{"formula": "Mn3 Sn1", "sg": "#139", "case": "+2.4% biaxial strain in the (001) plane", "xc": "DFT-PBEsol", "volume [Å^3/atom]": 13.9, "experiment": "unstrained Mn3 Sn1 (P63/mmc): volume 15.77 Å³/atom (diffraction)"}
{"formula": "C6 Si5 Sn1", "sg": "#5", "case": "at 5 GPa", "xc": "DFT-PBEsol", "CBM effective mass [m_e]": 0.29}
{"formula": "Mo2Se3Te", "sg": "P3m1", "xc": "DFT (LDA)", "volume [Å^3/atom]": 20.6}
{"formula": "B2 AlNi", "xc": "DFT-PBEsol", "calculated band gap [eV]": 0.00, "experiment": "band gap 0 eV (CsCl structure, metallic, no gap)"}